DFT results

| crystal | space group | case | functional | remark | result | experiment |
|---|---|---|---|---|---|---|
| Cd2Si2SbPAs2 | C2, no. 5 | - | DFT-HSE06 | - | average bond length from P to its 2 closest atoms 2.265 Å; average bond length from Sb to its 2 closest atoms 2.554 Å | - |
| LaPtGa3 | I4mm, no. 107 | (100) surface, 10.8 Å thick | DFT-r2SCAN | - | surface energy σ 1.21 J/m^2 | - |
| ScTe (scandium monotelluride) | P4/nmm, no. 129 | (110) surface, 11.3 Å thick | DFT-HSE06 | doubtful: it includes the strain energy of another functional's geometry | surface energy σ 0.35 J/m^2 | - |
| Ba2Ti13O22 | Cmce | S substituting for O (site 5 of 7), 1 in 44 | HISS+SOC | doubtful: the cell isn't fully relaxed | calculated largest eigenvalue gap in the neighborhood of the Fermi level 1.269 eV; calculated energy of the lowest unoccupied state relative to the highest occupied state 1.269 eV | - |
| CaZn2TeO6 | R3 | Al substituting for Zn (site 1 of 2), 1 in 8 | DFT-r2SCAN | - | lattice parameter a 5.301 Å; c-axis length 14.56 Å; mean distance between the dopant and its 3 nearest neighbours 1.849 Å; volumetric strain based on volume per atom 0.042 % | - |
| SnGe3Te4 | Pm | neutral Ge-on-Te antisite (site 3 of 4), 32-atom cell, from the pure elements | rVV10 | - | ΔE_f 1.70 eV | - |
| AuAg4Al | Cmmm, no. 65 | neutral V_{Ag} center (site 1 of 2), supercell size: 36 atoms, reference: pure elements | PET-OMat-S (machine-learned potential) | - | ΔE_f 0.62 eV | - |
| ScNi2Sb | Fm-3m, no. 225 | (110) surface, 4.4 Å thick | DFT (LDA) | - | work function φ 3.80 eV | - |
| Mg2CuAl | P4mm, no. 99 | (110) surface, 6.4 Å thick | OFR2 | doubtful: it includes the strain energy of another functional's geometry | surface energy σ 0.94 J/m^2 | - |
| NaHS (sodium bisulfide) | R3m, no. 160 | - | MVS | - | calculated bandgap energy 4.34 eV | - |
| Cs2HgF5 | P4/mmm, no. 123 | neutral V_{F} center (5-fold site), 32-atom supercell | BEEF-vdW | - | average DOS within approximately ±0.4 eV of the Fermi level 0.404 states/eV per atom | - |
| U3Pd3Sb4 | I-43d, no. 220 | Sn_{Sb} center, 1 out of 16 | DFT (LDA) | - | total spin magnetic moment of the cell 23 Bohr magnetons; largest local spin magnetic moment μ_spin 1.889 Bohr magnetons | - |
| HfZr2Se3Te3 | P3m1, no. 156 | Bi_{Te} center (site 3 of 3), 1 out of 12 | DFT-r2SCAN | - | average DOS within approximately ±0.4 eV of the Fermi level 0.244 states/eV per atom | - |
| Ti8Ta4Co3Ni | I4/mmm | - | DFT-r2SCAN | - | mass per unit volume 9.126 g/cc; mean distance to the closest neighbouring atom 2.646 Å; lattice parameter a 6.002 Å; c-axis length 13.56 Å; average bond length from Ni to its 8 closest atoms 2.594 Å; average bond length from Co to its 8 closest atoms 2.580 Å | - |
| Ti3Mo3PtAl | R3, no. 146 | Ga_{Al} center, 1 out of 4 | DFT-PBEsol | - | average DOS within approximately ±0.4 eV of the Fermi level 0.951 states/eV per atom | - |
| MgLa2Cu4Si3 | P-4m2, no. 115 | Hg_{Mg} center, 1 out of 4 | DFT (LDA) | doubtful: it includes the strain energy of another functional's geometry | energy of substitution 0.00 eV | - |
| KNa4I5 | Immm, no. 71 | - | PET-OMat-S (machine-learned potential) | - | bulk elastic modulus 14 GPa | - |
| Ba2HfZr2O8 | C2/m | - | DFT-r2SCAN | - | bulk elastic modulus 110 GPa | - |
| Cs2KNa3I6 | Cm, no. 8 | - | SOGGA | doubtful: it includes the strain energy of another functional's geometry | mixing energy relative to CsK2I3 and CsNa2I3 in the P-3m1 structure 5.450 meV atom⁻¹ | - |
| Ba2In2O5 | C2/c | - | r²SCANh | - | calculated largest eigenvalue gap in the neighborhood of the Fermi level 1.994 eV; calculated energy of the lowest unoccupied state relative to the highest occupied state 1.994 eV | Ba2In2O5 (Ima2): optical gap = 2.94 eV (at an unstated temperature, by diffuse reflectance spectroscopy, on a polycrystal) |
| NiSbAs | Pmn21, no. 31 | - | DFT-r2SCAN | - | average DOS within approximately ±0.4 eV of the Fermi level 0.375 states/eV per atom | - |
| Ni2AgZnF8 | Cmmm | neutral F vacancy (next to 1 Ag, 1 F and 2 Ni), 24-atom cell, from the pure elements | DFT-r2SCAN | not the ground state | ΔE_f 2.57 eV | - |
| BaNi3P2 | C2/m, no. 12 | (100) surface, 6.6 Å thick | PBEsol+DMFT | - | calculated bandgap energy 0.00 eV | - |
| BaLa5S8 | I-4, no. 82 | neutral Ba_{La} center (site 1 of 2), supercell size: 28 atoms, reference: pure elements | DFT (LDA) | doubtful: it includes the strain energy of another functional's geometry | ΔE_f -0.24 eV | - |